Calculated properties

tetragonal C₂Ge₃La₂SiW₄ (I4mm, #107), +1.6% axial strain in the [110] direction by PBEsol -> mean atomic volume 16.6 Å3/atom
tetragonal BaGeIr (P4/nmm, #129), +3% equibiaxial strain in (001) by r2SCAN (remark: doubtful: it relaxed to a cell whose proportions differ from the given one's by over 8%) -> mean atomic volume 30.5 Å3/atom
cubic Au₄GaHg₃Mg₄ (P-43m, #215) by r2SCAN -> mean atomic volume 21.8 Å3/atom
MgRu2B2 (P4/mbm) by r2SCAN+SOC -> mean atomic volume 10.6 Å3/atom
α-Bi₂O₅Se, -0.8% equibiaxial strain in (100) by PET-OMat-S+D3(BJ) (machine-learned potential) -> mean atomic volume 15.9 Å3/atom [experiment: unstrained Bi2O5Se (Aem2): volume 15.91 Å³/atom (293 K, diffraction)]
In3PSb2 (P3m1) by PBEsol -> mean atomic volume 31.4 Å3/atom
tetragonal K₂RbS₄W (I-42m, #121) by r2SCAN+SOC -> mean atomic volume 29.7 Å3/atom
cubic Ba₂InNa (Fm-3m, #225) by LDA -> mean atomic volume 37.3 Å3/atom
orthorhombic Mo₂NbSi₆ (C222, #21) by r2SCAN+rVV10 -> mean atomic volume 13.6 Å3/atom
monoclinic titanium tritelluride (TiTe₃) (P2₁/m, #11) by HSE06+D3(BJ) -> mean atomic volume 24.6 Å3/atom
monoclinic BCuS₂ (P2₁, #4) by PBEsol -> mean atomic volume 15.2 Å3/atom
ZrNbIn (I4mm) by r2SCAN -> mean atomic volume 20.8 Å3/atom